Simulation summary

When A15 V3Ni is calculated with DFT (LDA), the density of electronic states g(E) within roughly 0.2 eV on either side of the Fermi level is 1.454 states/eV per atom.
We ran PET-OMat-S (machine-learned potential) on Sc2Co3Ga in R-3m (+0.5% uniaxial strain along [1-100]) and found that its frequency of the lowest Γ-point optical mode (negative values denote imaginary frequencies) is 97.58 cm^-1.
When SrCaF2Br2 in P-1 is calculated with DFT-r2SCAN, the frequency of the lowest Γ-point optical mode (negative values denote imaginary frequencies) is 54.73 cm^-1, the one-third of the trace of the high-frequency dielectric tensor is 2.597 and the directionally averaged long-wavelength refractive index is 1.612.
When NaLaVO4 in #129 ([001] axis strained uniaxially by -0.75%) is calculated with optB88-vdW (remark: not the ground state), the magnetic moment per atom is 0.13 Bohr magnetons per atom.
When CdZnSn2As4 in I-4 (at 3 GPa) is calculated with DFT-r2SCAN (remark: without LO-TO splitting), the ω_max(Γ) is 247 cm^-1.
When NbCdCl4 in #12 is calculated with DFT (LDA), the calculated E_gap is 0.00 eV.
When Ca6Al2C in C2/m (on the lattice of Ca6Al2O) is calculated with DFT-r2SCAN, the calculated E_gap is 0.00 eV.
We ran DFT-r2SCAN on Cs2CdS2 in Ibam (+0.8% biaxial strain in the (010) plane) (remark: without LO-TO splitting) and found that its ω_max(Γ) is 266 cm^-1.
When 2H-copper aluminum oxide ([1-100] axis strained uniaxially by -3%) is calculated with rigid-ion Morse (force field), the E(ε) − E(0) is 7.370 meV/atom and the uniaxial stress σ (positive in tension) is -8.168 GPa.
When TlNO3 in R3m is calculated with vdW-DF-cx (remark: doubtful: it relaxed to a cell whose proportions differ from the given one's by over 8%), the direction-averaged hole mass mh (harmonic mean) is 3.637 m₀.
We ran DFT-HSE06 on Rb2CdF2Cl2 in I4/mmm (remark: without LO-TO splitting) and found that its ω_max(Γ) is 287 cm^-1.
When zinc silicon nitride in #160 is calculated with PET-OMat-S (machine-learned potential), the frequency of the lowest Γ-point optical mode (negative values denote imaginary frequencies) is 175.5 cm^-1, the lattice thermal conductivity (κxx + κyy + κzz)/3 at 300 K is 40.48 W m-1 K-1, the lattice thermal conductivity perpendicular to the c axis at 300 K is 44.44 W m-1 K-1, the lattice thermal conductivity in the c direction at 300 K is 32.54 W m-1 K-1 and the lattice thermal conductivity (κxx + κyy + κzz)/3 at 300 K with one isotope per element is 45.19 W m-1 K-1.
When Pd2FeAu in #123 is calculated with PBEsol+SOC, the magnetic moment per atom is 0.90 Bohr magnetons per atom.
We ran DFT-PBEsol on Ba3In2O6 in #139 (under biaxial strain of +2% in the (110) plane) and found that its E(ε) − E(0) is 7.896 meV/atom and its average in-plane stress (tensile positive) is 3.602 GPa.
When EuVNiAs2 in I-4m2 is calculated with DFT-r2SCAN, the density of electronic states g(E) within roughly 0.2 eV on either side of the Fermi level is 0.592 states/eV per atom, the spin polarization P close to the Fermi level is 60.94 %, the modulus of rigidity (Hill average) is 33.62 GPa, the VRH-averaged elastic modulus E is 87.12 GPa, the single-crystal elastic constant C11 is 146.8 GPa and the single-crystal elastic constant C12 is 44.14 GPa.
When Mg2HfTaN4 in #10 is calculated with DFT-PBEsol, the formation energy per atom is -1.37 eV/atom.
When CaIr3B in #221 is calculated with DFT-PBEsol (remark: without LO-TO splitting), the ω_max(Γ) is 603 cm^-1.
When V3S2Se4 in #164 (constrained to the Sn3S2Se4 lattice) is calculated with rVV10, the density of electronic states g(E) within roughly 0.2 eV on either side of the Fermi level is 1.281 states/eV per atom, the spin polarization P close to the Fermi level is 85.16 % and the maximum local spin moment is 1.443 μ_B.
We ran MACE-MPA-0 (machine-learned potential) on Ba2LaTaO6 in R-3 (+2.4% uniaxial strain along [1-100], other dimensions held) and found that its frequency of the lowest Γ-point optical mode (negative values denote imaginary frequencies) is 43.95 cm^-1.
We ran DFT-HSE06 on Al6As5Sb in #156 (under biaxial strain of +3% in the (0001) plane) and found that its calculated direct band gap is 1.374 eV.
We ran DFT-r2SCAN on Hf3Pt3Ge2C in #119 and found that its formation energy per atom is -0.54 eV/atom.
When TiOs in R-3m is calculated with DFT-PBEsol, the mean atomic volume is 14.3 Å^3/atom. When TiOs (Pm-3m) is measured, the volume is 14.61 Å³/atom (diffraction).
When thallium bismuth selenide in #160 is calculated with AM05+U, the mean atomic volume is 29.6 Å^3/atom.
We ran DFT-HSE06 on WMoAl10 in #149 (remark: without LO-TO splitting) and found that its ω_max(Γ) is 418 cm^-1.
We ran PET-OMat-S (machine-learned potential) on CoPt2Pd in #123 and found that its mean atomic volume is 14.4 Å^3/atom.
When Mg2Zr3TiO10 in #8 is calculated with DFT-PBEsol, the bulk modulus is 153 GPa.
We ran PET-OMAD-S (machine-learned potential) on Al2RuPd in Fm-3m and found that its formation energy per atom is -0.79 eV/atom.
We ran DFT-HSE06 on PtPd2In3 in P4/mmm and found that its mean atomic volume is 17.6 Å^3/atom.
We ran DFT-PBEsol on CaPb2SnTe4 in #123 (under biaxial strain of +2.4% in the (001) plane) and found that its calculated direct band gap is 0.864 eV.
We ran DFT-r2SCAN on SnSi4Ge2C in Cm and found that its density is 4.199 g/cm^3, its ⟨dNN⟩ is 2.189 Å, its cell length a is 12.45 Å, its unit cell dimension b is 3.738 Å, its lattice constant c is 6.696 Å and its conventional-cell β is 99.81 deg.
We ran DFT-PBEsol on KYS2 in #164 and found that its frequency of the lowest Γ-point optical mode (negative values denote imaginary frequencies) is 82.52 cm^-1, its one-third of the trace of the high-frequency dielectric tensor is 4.934, its directionally averaged long-wavelength refractive index is 2.221 and its Δn (ne − no) is -0.285.
We ran DFT-HSE06 on L10 VPt (under biaxial strain of +4.5% in the (100) plane) and found that its mean atomic volume is 14.9 Å^3/atom. Experiment gives unstrained VPt (P4/mmm) a volume of 14.08 Å³/atom (diffraction).